Calculated properties

| Formula | Symmetry | System | Functional | Remark | Result | measured |
|---|---|---|---|---|---|---|
| orthorhombic CaTi2O4 | Cmcm | Na replacing Ti, x_Na = 25% | rMS-RPBEl | - | density of states within about 0.4 eV of the Fermi level 0.058 states/eV per atom | - |
| sodalite-type Ca4Al6O13 | - | Sb replacing Ca, 1 in every 8 substituted | HLE17 | - | net spin moment of the cell 1 μB; largest spin moment on one atom 0.381 μB | - |
| trigonal In2Ga2P3As(11-20) surface | P3m1 | 4.0 Å thick | DFT (r2SCAN) | - | computed band gap 2.18 eV | - |
| La4InSnGe4 | P4/m | - | DFT (r2SCAN) | - | density of states within about 0.4 eV of the Fermi level 0.432 states/eV per atom | - |
| Sr2PdAl | R3m | (11-20) surface, 4.4 Å film | SG4 | - | computed band gap 0.00 eV | - |
| PdAuBi6 | R-3 | - | PET-OMAD-S (machine-learned potential) | without LO-TO splitting | highest zone-center phonon 142 cm-1 | - |
| Fr2SnI4 | I4/mmm | (100) surface, 12.3 Å film | HISS | - | electron affinity 3.12 eV | - |
| cubic Ba2AuP(110) surface | Fm-3m | 8.3 Å thick | DFT (r2SCAN) | - | surface energy 0.56 J/m2 | - |
| rhombohedral Rb4CdP2 | R-3m | Ba replacing Rb (9-fold site), 1 in every 16 substituted | hybrid DFT (HSE06) | - | computed widest gap near the Fermi level 0.947 eV; computed gap between filled and empty levels 0.000 eV | - |
| V2GaC MAX phase | - | Au replacing Ga, 1 in every 8 substituted | DFT-PBEsol | - | density of states within about 0.4 eV of the Fermi level 0.570 states/eV per atom | - |
| tetragonal MgZn2S3 | I-4m2 | neutral Zn-on-Mg antisite defect, supercell of 30 atoms | HSE06@PBE | - | computed widest gap near the Fermi level 3.495 eV; computed gap between filled and empty levels 3.495 eV | - |
| monoclinic Ag2HgGeSTe3 | Cm | - | DFT (r2SCAN) | - | computed band gap 0.29 eV | - |
| monoclinic HgPb2Br4(001) surface | C2/m | 7.2 Å thick | hybrid DFT (HSE06) | - | computed band gap 2.27 eV | - |
| trigonal TaPtSe2Te2 | P-3m1 | neutral missing Se atom, supercell of 24 atoms | r2SCAN+rVV10 | - | density of states within about 0.4 eV of the Fermi level 0.460 states/eV per atom | - |
| monoclinic Ba3Ag4Sn2 | C2/m | - | hybrid DFT (HSE06) | - | density of states within about 0.2 eV of the Fermi level 0.463 states/eV per atom | - |
| orthorhombic Ga2B3P5 | Imm2 | Sn replacing P (next to 1 B), 1 in every 15 substituted | DFT (r2SCAN) | - | lattice constant a 3.389 Å; lattice constant b 17.91 Å; lattice constant c 4.931 Å; mean distance from the doped site to its nearest neighbour 2.197 Å; change in volume per atom 1.716 % | - |
| monoclinic Pd2SeS3 | P2_1 | - | rev-vdW-DF2 | doubtful: it relaxed to a cell whose proportions differ from the given one's by over 8% | volume 19.8 Å³/atom | - |
| tetragonal La5GaSe4(100) surface | I4/m | 19.2 Å thick | hybrid DFT (HSE06) | doubtful: it includes the strain energy of another functional's geometry | surface energy 0.84 J/m2 | - |
| monoclinic In2AlAs2Sb | Cm | - | DFT-PBEsol | - | volume 28.2 Å³/atom | - |
| rhombohedral IrRh2In4(10-11) surface | R-3m | 11.5 Å thick | DFT (r2SCAN) | - | work function 4.19 eV | - |
| C14 HfFe2 | P6_3/mmc | - | DFT (r2SCAN) | - | magnetic moment 1.23 μB/atom | HfFe2 (Fd-3m): net moment 1.12 μB/atom (at 4.2 K) |
| CaRhIrSn2 | P4/nmm | - | DFT (r2SCAN) | - | lattice constant a 4.462 Å; lattice constant c 10.81 Å; density 8.834 g/cm³; mean distance to the nearest neighbour 2.773 Å; shortest distance between two atoms 2.593 Å | - |
| tetragonal FrK2CrO4(100) surface | I-42m | 15.9 Å thick | hybrid DFT (HSE06) | - | electron affinity 2.15 eV | - |
| Ga2O3 | Pbcn | (010) surface, 5.0 Å film | HSEsol | - | electron affinity 4.77 eV | Ga2O3 (β): electron affinity 4 eV (bulk) |
| cubic Sr2AlNbO6 | Fm-3m | Cu replacing Nb, 1 in every 4 substituted | DFT-PBEsol | - | substitution energy 11.22 eV | - |
| bcc Au(311) surface | - | 6.4 Å thick | HISS | doubtful: it includes the strain energy of another functional's geometry | surface energy 0.95 J/m2 | Au (fcc, Fm-3m): mean surface energy 1.4 J/m² |
| NbNi2Al5 | I4/mmm | (100) surface, 5.9 Å film | r2SCAN+rVV10 | doubtful: it includes the strain energy of another functional's geometry | surface energy 2.09 J/m2 | - |
| rhombohedral PbTl2OsO6 | R-3 | Zr replacing Tl, 1 in every 6 substituted | MACE-MPA-0 (machine-learned potential) | - | substitution energy -6.93 eV | - |
| IrRh2NiAl4 | R-3m | (10-10) surface, 3.6 Å film | hybrid DFT (HSE06) | - | density of states within about 0.2 eV of the Fermi level 0.229 states/eV per atom | - |
| lapieite (CuNiSbS3) | - | - | hybrid DFT (HSE06) | - | formation energy -0.44 eV/atom | - |
| monoclinic GeSb2Se2Te2 | Cm | I replacing Te (next to 3 Sb), 1 in every 12 substituted | hybrid DFT (HSE06) | - | computed gap between filled and empty levels 0.000 eV | - |
| Heusler MnCo2Si | - | Ta replacing Co, 1 in every 16 substituted | PBEsol+DMFT | - | largest lasting moment of a d shell in the paramagnet 3.263 μB; largest instantaneous moment of a d shell 3.471 μB | - |